DFT-r2SCAN gives Rb2BiF6 (P21/c, no. 14) a net magnetic moment μ of 0.00 μB/atom. DFT-HSE06 predicts that the F_O–N_O complex in alpha-quartz SiO2 (P3221, no. 154) (remark: F_O–N_O(0) is lower with its parts further apart) has a binding energy E_b (Fermi level in the middle of the gap, isolated defects minus complex) of 1.58 eV. DFT-r2SCAN gives Sc5HfAu6 (Immm, no. 71) a hafnium electric field gradient (V_zz) of 2.69 ×10²¹ V/m², an abs(C_Q) for Hf of 219 MHz and a highest-frequency Hf NQR line of 44.2 MHz. G0W0 and the Wannier-Mott model, for the lowest exciton, which may be dark or indirect predicts that Hg3AsS4Br (P63mc, no. 186) (on the r2SCAN structure) (remark: estimated for the indirect exciton, with the direct one at 2.81 eV, and with the binding by the Wannier–Mott model) has a calculated optical (excitonic) gap of 2.55 eV. In the lab, Hg3AsS4Br (P63mc) shows an optical gap of 2.43 eV (taken as an indirect gap, at room temperature, from a Tauc plot of absorption, on a single crystal). r2SCAN with spin–orbit coupling gives orthorhombic Sb2S3 a Seebeck coefficient at zero doping and T = 600 K of -595 uV/K. r2SCAN with spin–orbit coupling gives electrons in orthorhombic Sr2Ge (Pnma) (remark: The undoped crystal's own electrons and holes change the coefficient by 10 μV/K or more up to 10¹⁹ per cm³ at 900 K, and the second set's often at heavier doping and lower temperature too. Those values hang on the gap, and on giving electrons and holes the same relaxation time. r2SCAN usually makes a gap too narrow) a (PF/τ)_max (300 K) of 7.2 ×10¹⁰ W/(m K² s). r2SCAN with HSE06 band edges predicts that the point defect Mn_Cd in HgCd2O3 (R-3m, no. 166) (in equilibrium with the phases into which the crystal would decompose) (remark: further charges may be stable) has a defect formation energy with E_F halfway between the VBM and CBM of -0.38 eV. DFT-r2SCAN predicts that SrZnPu2N4 (Cmcm) has a magnetisation μ_0M of 0.78 T. r2SCAN with HSE06 band edges gives Cr on Nb's site in Bi7Nb3O18 (P1) (site 1a at 0.83 0.64 0.79) a ZPL position for electron capture by a center of charge -1 of 1.64 eV. r2SCAN with spin–orbit coupling predicts that CoNiPd4 (C2/m, no. 12) has a magnetocrystalline anisotropy coefficient of 0.95 MJ/m³ and an anisotropy energy E_ani of 0.25 meV per magnetic atom. r2SCAN+rVV10 shifted to the HSE06 gap gives C20H12AgN3O3 (P-1) an Abbe number of 8.1. r2SCAN with spin–orbit coupling predicts that Hf3Fe8Zn (R3m, no. 160) has a magnetocrystalline anisotropy coefficient of 0.16 MJ/m³, an anisotropy energy E_ani of 0.021 meV per magnetic atom, an anisotropy field of 0.37 T and an upper limit of the energy product of 206 kJ/m³. r2SCAN with spin–orbit coupling gives Nb3Fe8Sn (P3m1, no. 156) an orbital moment per Sn atom (M ∥ a) of 0.005 μ_B. r2SCAN+rVV10 gives Ca6Au2NS (P21/c, no. 14) a gold electric field gradient (V_zz) of 12.3 ×10²¹ V/m², an asymmetry parameter of the electric field gradient at Au of 0.93, an abs(C_Q) for Au of 163 MHz and a highest-frequency Au NQR line of 92.3 MHz. r2SCAN+U gives AgCuCoF6 (P-31c, no. 163) a distance between the nearest copper and fluorine atoms of 1.93 Å, a distance between the nearest cobalt and fluorine atoms of 2.04 Å and a distance between the nearest silver and fluorine atoms of 2.34 Å. DFT-r2SCAN gives the 197Au Mössbauer spectrum of SrAu2Sn2 (I4/mmm) an electric quadrupole splitting at the gold nucleus of -1.28 mm/s, a gold electric field gradient (V_zz) of -12.0 ×10²¹ V/m² and an asymmetry parameter of the electric field gradient at Au of 0.00. DFT-r2SCAN predicts that the 197Au Mössbauer spectrum of Cu12AuGa3 (P4/mmm) has an electric quadrupole splitting at the gold nucleus of 0.16 mm/s. r2SCAN+rVV10 gives PbHgBr2 (R-3m, no. 166) a mercury electric field gradient (V_zz) of -0.66 ×10²¹ V/m², an asymmetry parameter of the electric field gradient at Hg of 0.00, an abs(C_Q) for Hg of 6.14 MHz and a highest-frequency Hg NQR line of 3.07 MHz. DFT-r2SCAN gives CuZnGaSe3 (Cm, no. 8) a one-dimensional rms displacement of Cu atoms at 0 K of 0.053 Å, a one-dimensional rms displacement of Zn atoms at 0 K of 0.049 Å, a one-dimensional rms displacement of Ga atoms at 0 K of 0.044 Å and a one-dimensional rms displacement of Se atoms at 0 K of 0.042 Å. r2SCAN with spin–orbit coupling predicts that Mn2NiPd5 (I4/mmm) has a magnetocrystalline anisotropy coefficient of 0.29 MJ/m³, an anisotropy energy E_ani of 0.068 meV per magnetic atom, an anisotropy field of 0.70 T, a κ (magnetic hardness) of 0.58 and an upper limit of the energy product of 213 kJ/m³. DFT-r2SCAN predicts that BaZnB2O5 (C2, no. 5) has a one-dimensional rms displacement of Ba atoms at 298 K of 0.100 Å, a one-dimensional rms displacement of Zn atoms at 298 K of 0.111 Å, a one-dimensional rms displacement of B atoms at 298 K of 0.096 Å and a one-dimensional rms displacement of O atoms at 298 K of 0.114 Å. r2SCAN with spin–orbit coupling gives conduction-band electrons in SrYO(BO3) (Pnma, no. 62) a maximum PF/τ at 300 K with a Seebeck coefficient of at least 100 μV/K in magnitude of 3.2 ×10¹⁰ W/(m K² s). DFT-r2SCAN gives CoIr (Pmmn, no. 59) an asymmetry parameter of the electric field gradient at Co of 0.00, an iridium electric field gradient (V_zz) of -1.23 ×10²¹ V/m² and an asymmetry parameter of the electric field gradient at Ir of 0.67. DFT-HSE06 gives interstitial Mo in galena (PbS) (Fm-3m) an E(+3/+4) - E_VBM of 0.36 eV, an E_CBM - E(+3/+4) of 0.45 eV, an E(+2/+3) - E_VBM of 0.65 eV and an E_CBM - E(+2/+3) of 0.15 eV.